Computed values

C₅Ge₂Sn₉ [#160] was studied in PET-OMAD-S (machine-learned potential), where its cell volume per atom equals 19.5 Å³/atom.

C₆H₁₀N₂O₄ [#72] (pressure: 4 GPa) was studied in rVV10, where its cell volume per atom equals 7.2 Å³/atom. Experiment gives C6H10N2O4 (Ibam) at ambient pressure a volume of 8.17 Å³/atom (293 K, diffraction).

ordered Sc₀.₆In₀.₂Ga₀.₂N [#44] (-4.5% equibiaxial strain in (001)) was studied in MACE-MPA-0 (machine-learned potential), where its cell volume per atom equals 10.7 Å³/atom.

Within DFT-r2SCAN, ordered Mg₀.₅Cd₀.₂₅Zn₀.₂₅Te [#8] (ε_[001] = -0.5%, uniaxial) is found to have a cell volume per atom of 32.7 Å³/atom.

Cr₂I₂OTe [#59] (pressure: 1 GPa) was studied in rVV10, where its cell volume per atom equals 23.4 Å³/atom.

Within vdW-DF2, BaGe₂Mn₂ [#139] (ferromagnetic (001) planes stacked antiferromagnetically) is found to have a cell volume per atom of 23.2 Å³/atom.

AlCo₃RuTi₃ [#20] was studied in DFT-PBEsol, where its cell volume per atom equals 12.8 Å³/atom.

Br₇SrTa [#11] was studied in PET-MAD-S 1.6 (machine-learned potential), where its cell volume per atom equals 41.0 Å³/atom.